Crystal, Space group, System, Functional, Remark, Result, measured
CaCd3O4, P4/mmm, "neutral calcium vacancy, supercell of 32 atoms", r2SCAN, -, mean outward shift of the defect site's first shell of neighbours 0.136 Å; largest shift of a host atom 0.202 Å, -
hexagonal yttrium indium oxide, P63cm, "substitutional tungsten on the indium site, 1/6 substitution", PBEsol, -, substitution energy 0.78 eV, -
SrCa2LaIr, P4/mmm, "neutral calcium antisite on the strontium site, supercell of 30 atoms", HSE06, -, density of states within about 0.4 eV of the Fermi level 0.600 states/eV per atom, -
Co4Cu, I4/m, -, GAM, doubtful: it includes the strain energy of another functional's geometry, formation energy 0.11 eV per atom, -
AgCu4Sn, F-43m, "neutral silver vacancy, relative to the pure elements, supercell of 24 atoms", PBEsol, -, formation energy 0.94 eV, -
NbRuCo, P63/mmc, "(11-20) surface, slab thickness = 8.4 Å", HISS, doubtful: it includes the strain energy of another functional's geometry, surface energy 3.02 J/m², -
delafossite ScCuO2, R-3m, -, B1WC, -, theoretical widest gap near the Fermi level 3.611 eV; theoretical gap between filled and empty levels 3.611 eV, "optical gap 3.88 eV (3-layer polytype, powder, UV-vis absorption spectra)"
ordered Ga0.7Al0.3, P-1, "neutral oxygen at an interstitial site, gallium-rich, 30 atoms/cell", vdW-DF2, doubtful: it includes the strain energy of another functional's geometry, formation energy -3.00 eV, -
Heusler Co2FeGe, Fm-3m, -, LAK, -, net magnetic moment 1.50 μB per atom, saturation moment per atom 1.435 μB (full-Heusler)
SrBiO3, -, "(11-20)-oriented film, ≈12-Å-thick layer with the outermost O substituted by S, indices in the ordered crystal's lattice basis", r2SCAN, -, ionization potential 6.57 eV, -
Zr2VPdN, P4/mmm, "substitutional carbon on the nitrogen site, 1/6 substitution", HSE06, "doubtful: the cells may be in different spin or electronic states, so their differences needn't come from the stated change", density of states within about 0.4 eV of the Fermi level 0.445 states/eV per atom; net spin moment of the cell 8.971 μB, -
MgLaPdSi2, I-4m2, "(100) surface, 8.3 Å film", PBEsol, -, density of states within about 0.2 eV of the Fermi level 0.560 states/eV per atom, -
ordered In1.5Al0.5O3, P-6m2, "neutral oxygen vacancy (next to 3 Al), relative to the pure elements, supercell of 30 atoms", r2SCAN, -, formation energy 6.07 eV, -
Ni8Cu, I4/mmm, "(110) surface, slab thickness = 10.4 Å", r2SCAN, -, density of states within about 0.2 eV of the Fermi level 1.185 states/eV per atom; spin polarisation near the Fermi level -77.20 %; largest spin moment on one atom 0.848 μB, -
Ba3SiO5, P-43m, -, HSE06, -, formation energy -2.96 eV per atom, -
BaCa2MgSi2O8, P-3, -, PBEsol, -, bulk modulus 111 GPa, -
Al2B2P3As, P3m1, "(11-20) surface, 3.5 Å film", PBEsol, -, surface energy 0.44 J/m², -
LaPtCu4, F-43m, "neutral La vacancy, 24-atom cell, from the pure elements", OFR2, doubtful: it includes the strain energy of another functional's geometry, formation energy 3.92 eV, -
K2Zn3O4, C2/c, -, HSE06, -, theoretical widest gap near the Fermi level 3.114 eV; theoretical gap between filled and empty levels 3.114 eV, -
VW3, Fm-3m, "(110) surface, slab thickness = 4.4 Å", r2SCAN, doubtful, density of states within about 0.2 eV of the Fermi level 1.136 states/eV per atom, -
stannite copper cadmium germanium selenide, I-42m, "substitutional tin on the selenium site, 1/16 substitution", r2SCAN, -, theoretical gap between filled and empty levels 0.000 eV, -
HgZnSeTe, P-4m2, "Au substituting for Zn (next to 4 Se), 1 in 8", r2SCAN, "doubtful: the moment doesn't fit the electron count, so bands are partly filled on this k-mesh", net spin moment of the cell 0.852 μB; largest spin moment on one atom 0.169 μB, -
Ni2Mn3O8, C2/m, "substitutional copper on the nickel site, 1/8 substitution", N12, -, net spin moment of the cell 21 μB; largest spin moment on one atom 2.567 μB, -
NiAgCu3, R3m, -, r2SCAN+rVV10, doubtful: it includes the strain energy of another functional's geometry, formation energy 0.15 eV per atom, -